DFT results

Crystal & Space group & System & Theory & Remark & Result & experiment \\
\hline
Bi2O2Se & I4/mmm & -2.4% uniaxial strain along [100] & PBEsol & - & hole mass (harmonic mean over directions) 0.448 m_e; energy relative to the unstrained cell 4.195 meV/atom; uniaxial stress, positive in tension -2.955 GPa & unstrained Bi2O2Se (I4/mmm): hole mass = 2.41 m_e (single crystal, longitudinal, ARPES) \\
SrCaSn$_4$ & P2/m & - & HSE06 & doubtful: it includes the strain energy of another functional's geometry & energy of formation -0.48 eV/atom & - \\
C$_2$N$_2$O$_2$Se & Pnma & P = 1 GPa & r²SCAN+D3(BJ) & doubtful & hole mass (harmonic mean over directions) 4.686 m_e & - \\
CdAs2 & I4122 & -1.6% biaxial strain in the (100) plane & r2SCAN & - & mean electron mass 0.11 m_e & unstrained CdAs2 (I4122): electron mass = 0.2 m_e \\
K2Ga2IBr5 & P1 & - & r2SCAN & - & transverse speed of sound in a polycrystal 1.073 km/s; elastic Debye temperature 109.9 K & - \\
NbS2 & R-3m & -3% uniaxial strain along [11-20] & LDA & - & density of states within about 0.2 eV of the Fermi level 0.582 states/eV per atom; mean Fermi velocity 4.497 10⁵ m/s & - \\
Na2GaH5 & P4/mmm & - & PET-OMAD-S (machine-learned potential) & - & volume 12.0 Å³/atom & - \\
Hf$_2$ZrScNb$_4$ & Cm & - & PET-OMAD-S (machine-learned potential) & - & highest zone-centre vibration of the computed cell 210.5 cm⁻¹; energy relative to the Cmm2 order with 0% unlike pairs 0.182 meV/atom & - \\
BaSnO$_2$ & Pmmn & - & rev-vdW-DF2 & - & onset of strong absorption (10 per μm) 1.475 eV; reflectance at 589 nm 13.48 %; refractive index at 589 nm 2.106; extinction coefficient at 589 nm 0.301; refractive index at 193 nm 1.856; extinction coefficient at 193 nm 1.419 & - \\
HZn$_2$PSe$_5$ & P-1 & - & SevenNet-0 (machine-learned potential) & doubtful: it relaxed to a cell whose proportions differ from the given one's by over 8% & energy of formation -0.30 eV/atom & - \\
MnCoS$_2$ & P-4m2 & - & r²SCAN+rVV10 & doubtful: a missing or small moment may come from starting with too little spin, or none & energy of formation -0.50 eV/atom & - \\
PbB$_2$SnO$_6$ & R-3 & - & MACE-MPA-0 (machine-learned potential) & - & elastic constant C44 39.52 GPa; Poisson's ratio (Hill average) 0.314; longitudinal speed of sound in a polycrystal 5.402 km/s; transverse speed of sound in a polycrystal 2.811 km/s; elastic Debye temperature 403.1 K & - \\
LiScPdGe & P4$_2$22 & - & PET-OMat-S (machine-learned potential) & - & shear modulus (Hill average) 30.48 GPa; Young's modulus (Hill average) 81.35 GPa; highest zone-centre vibration of the computed cell 407.0 cm⁻¹; energy relative to the F-43m order 264.5 meV/atom; Poisson's ratio (Hill average) 0.334; longitudinal speed of sound in a polycrystal 4.610 km/s & - \\
PdAu$_2$Zn$_5$ & I4/mmm & P = 12 GPa & optB86b-vdW & - & density of states within about 0.2 eV of the Fermi level 0.209 states/eV per atom & - \\
Ti$_2$Rh$_2$ZnCu & C2/m & - & r2SCAN & - & density of states within about 0.2 eV of the Fermi level 0.625 states/eV per atom & - \\
LaAu6Si2 & P4/mmm & - & PBEsol & - & volume 18.1 Å³/atom & - \\
Zr$_4$FeNi & I422 & - & r2SCAN & - & volume 18.6 Å³/atom & - \\
YCoGa$_5$ & P4/mmm & - & HISS & - & volume 16.7 Å³/atom & - \\
CoAg & P3m1 & - & TM & - & net moment 0.86 μB/atom & - \\
Ni$_3$Pt$_5$Si$_4$ & I-42m & I-42m ordering, 75% unlike pairs & PBEsol & - & energy of formation -0.65 eV/atom & - \\
Sr6ZnIn & Cmmm & - & r2SCAN & - & density 3.372 g/cm³; mean distance to the nearest neighbour 3.594 Å; lattice constant a 8.159 Å; lattice constant b 20.84 Å; lattice constant c 4.088 Å; mean distance from the In site to its 8 nearest neighbours 3.481 Å & - \\
IrAu$_5$ & C2/m & - & N12 & - & net moment 0.09 μB/atom & - \\
NiCu$_4$Al$_2$ & R-3m & uniaxially strained by +2.4% along [11-20], zero transverse strain & HSE06 & - & computed band gap 0.00 eV & - \\
LaCo$_2$Ga$_2$ & P4/nmm & - & PET-OMat-S (machine-learned potential) & - & volume 17.4 Å³/atom & - \\